Formula  Space group  System  Theory  Remark  Result  experimental value
cubic Sc2OsPb  Fm-3m, #225  -  r²SCAN  -  rigidity modulus 31 GPa; modulus of elasticity in tension 85 GPa  -
monoclinic Y2O2(O2)  C2/m, #12  -  G0W0 with the Bethe-Salpeter equation (from r²SCAN)  estimated for the indirect exciton, with the direct one at 4.84 eV  calculated optical bandgap at the G0W0/BSE level 4.67 eV  -
monoclinic Ge2AsTe6  C2/c, #15  -  r²SCAN  -  volume 29.4 Å3/atom  -
bismutocolumbite (BiNbO4)  -  (010)-oriented surface  r²SCAN+rVV10  -  ionization energy 5.56 eV  -
triclinic LaSeS5  P1, #1  -  r²SCAN+rVV10  -  volume 26.3 Å3/atom  -
triclinic Zr7O8N4  P1, #1  Cu_i  r²SCAN  may include the filling of a band  interstitial copper binding energy -3.78 eV  -
rhombohedral Ta6Al7  R-3m, #166  -  r²SCAN  -  magnetization M 0.00 μB per atom  -
monoclinic GaSiO3  C2/c, #15  -  DD-RSH-CAM with spin-orbit coupling  -  calculated band gap 5.23 eV  -
monoclinic Ni3RhSi4  Pm, #6  -  r²SCAN  -  magnetization M 0.00 μB per atom  -
cubic Zr6Ni23  Fm-3m, #225  -  r²SCAN+rVV10  the magnetic order is undecided  magnetization M 0.14 μB per atom  -
cubic ThCu4Au  F-43m, #216  -  r²SCAN  -  density ρ 12.11 g cm⁻³; E_compound − E_competing phases -9 meV per atom; crystal binding energy relative to isolated atoms 4.46 eV atom⁻¹; total DOS at the Fermi energy 0.51 per eV per atom  -
rhombohedral GeSb2Te4  R3m, #160  -  r²SCAN+rVV10  -  ΔEf -0.10 eV atom⁻¹  GeSb2Te4 (layered tetradymite-like, R-3m): formation enthalpy = -79.14 kJ/mol (298 K, silver-saturated, extrapolated from 455-505 K, EMF of galvanic cells)
Na2BeSiO4  P21/c  -  r²SCAN  -  density ρ 2.85 g cm⁻³; E_compound − E_competing phases -19 meV per atom; crystal binding energy relative to isolated atoms 5.43 eV atom⁻¹  -
orthorhombic Ba2Ni3N2  Aea2, #41  no spin  r²SCAN  -  ΔEf -0.49 eV atom⁻¹  -
tetragonal TiHg  P4/mmm, #123  -  r²SCAN  -  volume 18.6 Å3/atom  volume = 18.29 Å³/atom (diffraction)
L12 MnNi3  -  -  OFR2  -  volume 10.9 Å3/atom  volume = 11.60 Å³/atom (diffraction)